{"compound": "hexagonal PdMnAs", "space_group": "P-62m", "method": "PBE", "lattice constant a [Å]": 6.680, "lattice constant c [Å]": 3.750, "density [g/cm³]": 8.123, "mean distance to the nearest neighbour [Å]": 2.576}
{"compound": "monoclinic FeRuS4", "space_group": "P2/m", "system": "biaxial ε∥ = +0.5%, (010) plane", "method": "SevenNet-l3i5 (machine-learned potential)", "volume [Å³ per atom]": 14.5}
{"compound": "hexagonal TiHfN2", "space_group": "P-6m2", "system": "biaxial ε∥ = -1%, (10-10) plane", "method": "CHGNet 0.3.0 (machine-learned potential)", "energy relative to the unstrained cell [meV/atom]": 2.538, "mean in-plane stress, positive in tension [GPa]": -4.058}
{"compound": "trigonal CSi5", "space_group": "P3m1", "method": "PBEsol", "volume [Å³ per atom]": 16.6}
{"compound": "hcp Ni", "space_group": "P63/mmc", "method": "PBEsol", "transverse speed of sound in a polycrystal [km/s]": 3.107, "elastic Debye temperature [K]": 474.8, "measured": "Ni (Fm-3m): transverse speed of sound 3 km/s (isotropic); Ni (fcc, Fm-3m): Debye temperature 375 K (mean value)"}
{"compound": "orthorhombic Al4PAs3", "space_group": "Amm2", "method": "PBEsol+D3", "hole mass (harmonic mean over directions) [m_e]": 0.254}
{"compound": "CdHgS2", "space_group": "P-4m2", "method": "PBEsol", "lattice constant a [Å]": 4.148, "lattice constant c [Å]": 5.841, "density [g/cm³]": 6.230, "mean distance to the nearest neighbour [Å]": 2.532}
{"compound": "SMoO6", "space_group": "P4212", "method": "PBEsol", "density [g/cm³]": 3.470, "mean distance to the nearest neighbour [Å]": 1.688, "lattice constant a [Å]": 4.747, "lattice constant c [Å]": 9.517, "mean distance from the S site to its 5 nearest neighbours [Å]": 1.709}
{"compound": "rhombohedral Al2NP", "space_group": "R3m", "method": "r2SCAN", "formation energy [eV per atom]": -0.83}
{"compound": "monoclinic Zn3GeO4", "space_group": "Cm", "method": "rev-vdW-DF2", "mean distance from the Zn site to its 4 nearest neighbours [Å]": 2.057}
{"compound": "trigonal Sn2W2S5Te3", "space_group": "P3m1", "system": "biaxial ε∥ = +1%, (0001) plane", "method": "rev-vdW-DF2", "density of states within about 0.4 eV of the Fermi level [states/eV per atom]": 0.262, "energy relative to the unstrained cell [meV/atom]": 2.237, "mean in-plane stress, positive in tension [GPa]": 1.591}
{"compound": "LaYO3", "space_group": "P3m1", "method": "HSEsol", "computed smallest direct gap [eV]": 5.912}
{"compound": "orthorhombic Sn3GeO8", "space_group": "Pmmm", "system": "(001) biaxial strain, ε∥ = -1.5%, ε⊥ = 0", "method": "PBEsol", "computed band gap [eV]": 1.09}
{"compound": "orthorhombic NbTaSiGe", "space_group": "Pmm2", "method": "PET-OMAD-S (machine-learned potential)", "shear modulus (Hill average) [GPa]": 55.24, "Young's modulus (Hill average) [GPa]": 149.3, "Poisson's ratio (Hill average)": 0.351, "longitudinal speed of sound in a polycrystal [km/s]": 5.003, "transverse speed of sound in a polycrystal [km/s]": 2.394, "elastic Debye temperature [K]": 317.2}
{"compound": "tetragonal TiCaO3", "space_group": "P4mm", "method": "GW (G₀W₀@PBE)", "computed smallest direct gap [eV]": 4.883, "measured": "TiCaO3 (orthorhombic perovskite, Pnma): smallest direct gap 3.5 eV (Gamma-Gamma, approximate)"}
{"compound": "rhombohedral LiAsO3", "space_group": "R3m", "method": "SevenNet-l3i5+D3(BJ) (machine-learned potential)", "remark": "doubtful: it relaxed to a cell whose proportions differ from the given one's by over 8%; without LO-TO splitting", "highest zone-center phonon [cm⁻¹]": 760}
{"compound": "CuScSiO4", "space_group": "I212121", "system": "at 3 GPa", "method": "optB88-vdW", "computed smallest direct gap [eV]": 1.771}
{"compound": "trigonal AlGaIn6N8", "space_group": "P3m1", "method": "PBE+D4", "electron effective mass [electron masses]": 0.05}
{"compound": "orthorhombic PtCoLa2Si2", "space_group": "Pmmn", "method": "PBE", "largest spin moment on one atom [μB]": 0.020}
{"compound": "hexagonal TaN", "space_group": "P63/mmc", "method": "AM05", "volume [Å³ per atom]": 10.6, "measured": "volume 9.89 Å³/atom (diffraction)"}
{"compound": "rhombohedral GaScN2", "space_group": "R-3m", "system": "+3% axial strain in the [11-20] direction", "method": "SevenNet-l3i5 (machine-learned potential)", "energy relative to the unstrained cell [meV/atom]": 4.562, "uniaxial stress, positive in tension [GPa]": 4.448}
{"compound": "rhombohedral MgCdSTe", "space_group": "R3m", "system": "(10-10) biaxial strain, ε∥ = +3%, ε⊥ = 0", "method": "PBE", "lowest optical phonon at the zone centre (negative if imaginary) [cm⁻¹]": 58.55}
{"compound": "CuCoPtNi", "space_group": "Pmmm", "system": "-0.75% biaxial strain in the (100) plane", "method": "PBE", "density of states at the Fermi level [states/eV per atom]": 1.274, "mean Fermi velocity [10⁵ m/s]": 2.688, "spin polarisation near the Fermi level [%]": -60.48, "largest spin moment on one atom [μB]": 1.719}
{"compound": "orthorhombic WMo3S8", "space_group": "Pmm2", "system": "biaxial ε∥ = +1.6%, (010) plane", "method": "GLLB-SC", "hole mass (harmonic mean over directions) [m_e]": 0.656}
{"compound": "orthorhombic CoCu3", "space_group": "Cmmm", "method": "LDA", "density [g/cm³]": 9.641, "mean distance to the nearest neighbour [Å]": 2.398, "lattice constant a [Å]": 2.612, "lattice constant b [Å]": 4.022, "lattice constant c [Å]": 8.184, "mean distance from the Cu site to its 8 nearest neighbours [Å]": 2.414}
{"compound": "rhombohedral Zn4MgO5", "space_group": "R3m", "method": "rigid-ion Morse (force field)", "elastic constant C44 [GPa]": 31.44}
{"compound": "monoclinic Cd6SSe5", "space_group": "Cm", "method": "PET-OMAD-S (machine-learned potential)", "volume [Å³ per atom]": 27.6}
{"compound": "SnSi2O6", "space_group": "C222", "system": "+1.2% uniaxial strain along [010]", "method": "PBEsol", "volume [Å³ per atom]": 16.3}
{"compound": "triclinic InYSc8N10", "space_group": "P-1", "method": "MS2", "computed band gap [eV]": 0.74}
{"compound": "In2O3", "space_group": "Pbcn", "system": "+1.5% biaxial strain in the (001) plane", "method": "PBE", "electron effective mass [electron masses]": 0.11, "measured": "unstrained In2O3 (Ia-3): electron mass 0.3 m_e (crystalline)"}
{"compound": "PX-phase TiPbO3", "system": "-1% axial strain in the [110] direction", "method": "MACE-MPA-0 (machine-learned potential)", "energy relative to the unstrained cell [meV/atom]": 0.349, "uniaxial stress, positive in tension [GPa]": -0.721}
{"compound": "TiTaC2", "space_group": "P4/mmm", "method": "r2SCAN", "density [g/cm³]": 9.814, "mean distance to the nearest neighbour [Å]": 2.200, "lattice constant a [Å]": 3.118, "lattice constant c [Å]": 4.400, "mean distance from the Ti site to its 6 nearest neighbours [Å]": 2.203}